First-principles data

LC-ωPBE gives Fe2BP3O12 [P6_3/m] (at the r2SCAN+U geometry) a calculated minimum direct band gap of 9.66 eV.
HSE06+D3 gives Sr2V3O18Se5 [Pnma] a calculated minimum direct band gap of 4.02 eV.
B3LYP gives pretulite (scandium phosphate) a calculated minimum direct band gap of 6.99 eV.
B3LYP gives LiZnN [F-43m] a calculated minimum direct band gap of 2.14 eV. In the lab, it shows a band gap of 1.91 eV (at an unstated temperature).